compound	space group	case	method	result	lab value
ordered Sn<sub>0.2</sub>Si<sub>0.8</sub>C	P3m1	under 3 GPa	GW (G₀W₀@PBE)	calculated band gap E<sub>g</sub> 1.28 eV	-
2H-Se<sub>2</sub>W	P6<sub>3</sub>/mmc	biaxial ε<sub>∥</sub> = +4.5%, (0001) plane	PBE+D3(BJ)	V/N 21.3 A^3/atom	unstrained Se2W (P63/mmc): volume = 20.26 Å³/atom (diffraction)